Formula & Symmetry & Case & Theory & Remark & Result & observed \\
\hline
MgZnO2 & P4/nmm & -1.5% uniaxial strain along [100] & r²SCAN & - & mean lattice thermal conductivity at 300 K 16.14 W/(m K); lattice thermal conductivity across the c axis at 300 K 18.10 W/(m K); lattice thermal conductivity along the c axis at 300 K 12.22 W/(m K); mean lattice thermal conductivity at 300 K with a single isotope of each element 16.50 W/(m K) & - \\
Hg2Zn3Se4Te & R3m & +0.5% biaxial strain in the (0001) plane & HSE06 & - & volume 27.0 Å³/atom & - \\
ordered Hf$_{0.5}$Zr$_{0.5}$B & P4/mmm & - & LDA & without LO-TO splitting & top optical phonon 565 cm-1 & - \\
LuSbI$_{6}$ & C2 & -1% biaxial strain in the (001) plane & optB88-vdW & - & energy relative to the unstrained cell 0.946 meV/atom; mean in-plane stress, positive in tension -0.335 GPa & - \\
AlNbO4 & P21/c & - & r²SCAN & - & volume 10.4 Å³/atom & - \\
Cr$_{3}$Si (trichromium silicide) & Pm$\bar{3}$n & - & PET-OMat-S (machine-learned potential) & without LO-TO splitting & top optical phonon 411 cm-1 & - \\
Ca$_{2}$GeO$_{4}$ (calcium orthogermanate) & Pbam & - & PBEsol & without LO-TO splitting & top optical phonon 661 cm-1 & - \\
Cu$_{3}$RhPt$_{2}$ & P4/mmm & - & HSE06 & - & energy of formation -0.08 eV/atom & - \\
Nb$_{2}$TaAsSb$_{2}$ & Imm2 & - & PBEsol & - & volume 19.6 Å³/atom & - \\
AlIn$_{3}$P$_{2}$As$_{2}$ & Amm2 & - & PET-MAD-S 1.6 (machine-learned potential) & - & volume 25.6 Å³/atom & - \\
hcp ruthenium metal & P6$_{3}$/mmc & +1.5% uniaxial strain along [11-20] & GFN1-xTB (tight binding) & - & energy relative to the unstrained cell 3.772 meV/atom; uniaxial stress, positive in tension 5.172 GPa & - \\
HfPdZn2 & F-43m & - & PET-OMat-S (machine-learned potential) & - & volume 16.2 Å³/atom & - \\
beta-tin & - & +0.8% biaxial strain in the (100) plane & PBEsol & - & density of states within about 0.2 eV of the Fermi level 0.470 states/eV per atom; mean Fermi velocity 12.69 10⁵ m/s; energy relative to the unstrained cell 0.447 meV/atom; mean in-plane stress, positive in tension 0.358 GPa & - \\
Bi$_{2}$Pd$_{8}$PtNi & C2/m & at 3 GPa & PET-MAD-S 1.6 (machine-learned potential) & without LO-TO splitting & top optical phonon 196 cm-1 & - \\
CoTa$_{2}$ & I4/mcm & - & LDA & - & density of states within about 0.2 eV of the Fermi level 0.798 states/eV per atom & - \\
AlRh$_{2}$Nb & P4/mmm & on the lattice of MoRh2Al & PBEsol & - & density of states within about 0.2 eV of the Fermi level 0.520 states/eV per atom; mean Fermi velocity 5.952 10⁵ m/s; Drude plasma energy (mean over directions) 6.577 eV; Drude plasma energy (in the basal plane) 6.462 eV; Drude plasma energy (along c) 6.801 eV; resistivity times mean free path, ρλ (mean over directions) 7.989 10⁻¹⁶ Ω m² & - \\
Sc2ZnSiO6 & R3 & - & HSE06 & - & energy of formation -2.98 eV/atom & - \\
Ca$_{3}$STe$_{2}$ & I4/mmm & - & PET-MAD-S 1.6 (machine-learned potential) & - & bulk modulus 43 GPa & - \\
InZnAuBa & R3m & - & PBEsol & - & elastic constant C13 28.34 GPa; elastic constant C33 62.92 GPa; elastic constant C44 13.27 GPa; Drude plasma energy (mean over directions) 4.362 eV; Drude plasma energy (in the basal plane) 4.909 eV; Drude plasma energy (along c) 2.983 eV & - \\
hexagonal lithium peroxide & P6$_{3}$/mmc & -0.8% biaxial strain in the (0001) plane & PBEsol & without LO-TO splitting & top optical phonon 829 cm-1 & unstrained LiO (P63/mmc): highest zone-centre phonon = 790 cm⁻¹ (powder, Raman) \\
wurtzite CdS & P63mc & -1.5% uniaxial strain along [1-100] & PET-OMAD-S (machine-learned potential) & - & energy relative to the unstrained cell 0.815 meV/atom; uniaxial stress, positive in tension -0.692 GPa & - \\
SnPbSeS & C2/m & - & PBEsol & - & energy of formation -0.50 eV/atom & - \\
ZnCd$_{2}$S$_{2}$Te & I$\bar{4}$m2 & - & r²SCAN & - & hole mass (harmonic mean over directions) 0.548 m_e & - \\
Hg$_{4}$SiGe$_{3}$Te$_{4}$ & P3m1 & -2.25% biaxial strain in the (0001) plane & r²SCAN & without LO-TO splitting & top optical phonon 233 cm-1 & - \\
Fr3TeS & P-6 & - & r²SCAN & - & energy of formation -1.14 eV/atom & - \\
NbTi$_{5}$C$_{3}$ & P31m & - & r²SCAN & without LO-TO splitting & top optical phonon 652 cm-1 & - \\
CuAuHf$_{2}$ & P4/mmm & - & PBEsol & - & lowest optical phonon at the zone centre (negative if imaginary) 80.81 cm⁻¹ & - \\
V$_{2}$ZrC$_{2}$ & R$\bar{3}$m & - & r²SCAN & - & energy of formation -0.65 eV/atom & - \\
theta-Al2O3 & C2/m & -2% biaxial strain in the (001) plane & r²SCAN & - & lattice constant a 11.57 Å; lattice constant b 2.851 Å; lattice constant c 5.681 Å; density 3.723 g/cm³; mean distance to the nearest neighbour 1.773 Å; shortest distance from Al to its first shell of neighbours 1.739 Å & Al2O3 (C2/m): a = 11.854, b = 2.904, c = 5.622 Å (neutron powder diffraction, on the paper's own axes); unstrained Al2O3 (θ, monoclinic, C2/m): density = 3.56 g/cm³ \\
RuCaO$_{4}$ & I4$_{1}$/a & +1% biaxial strain in the (001) plane & PBEsol & - & net moment 0.00 μB/atom & - \\
ordered Sr$_{0.75}$Ca$_{1.25}$As & C2 & - & rev-vdW-DF2 & - & volume 29.6 Å³/atom & - \\
SnCuYSe$_{3}$ & Ama2 & - & r²SCAN & - & transverse speed of sound in a polycrystal 1.843 km/s; elastic Debye temperature 210.1 K & - \\